Computed values

With PBE, we obtain for Al3As2Sb (space group Imm2) a volume of 25.8 Å³/atom.
Calculations on Ni4Co2FeMn (space group Pmm2) (-0.5% uniaxial strain along [001]) with PET-OMat-S (machine-learned potential) yield a volume of 11.1 Å³/atom.
With WC, we obtain for cubic SrRuO3 (space group Pm-3m) a volume of 12.1 Å³/atom. Experimentally, SrRuO3 (Pnma) has a volume of 12.08 Å³/atom (diffraction).
Calculations on Ti3SiO8 (space group Cmmm) with MACE-MPA-0 (machine-learned potential) yield a volume of 9.9 Å³/atom.
Calculations on rocksalt PbSe (space group Fm-3m) with PBE yield a volume of 29.9 Å³/atom. In the lab, it shows a volume of 28.71 Å³/atom (diffraction).
Calculations on NbZrF6 (space group Fm-3m) with PW91 yield a volume of 18.2 Å³/atom.
Calculations on SnSi6Ge7 (space group C2) with GFN1-xTB (tight binding) yield a volume of 23.6 Å³/atom.
Calculations on Sn5CuO6 (space group P4mm) with LDA yield a volume of 16.0 Å³/atom.
Calculations on HfSi2C3 (space group P3m1) with PBEsol yield a volume of 12.1 Å³/atom.
Calculations on TaP (space group P-6m2) with revPBE yield a volume of 16.1 Å³/atom.
With PET-MAD-S 1.6 (machine-learned potential), we obtain for NbTa2HfC4 (space group Cm) (-2.25% biaxial strain in the (001) plane) a volume of 11.1 Å³/atom.
With r²SCAN, we obtain for Ti3TaO8 (space group P2/m) a volume of 10.9 Å³/atom.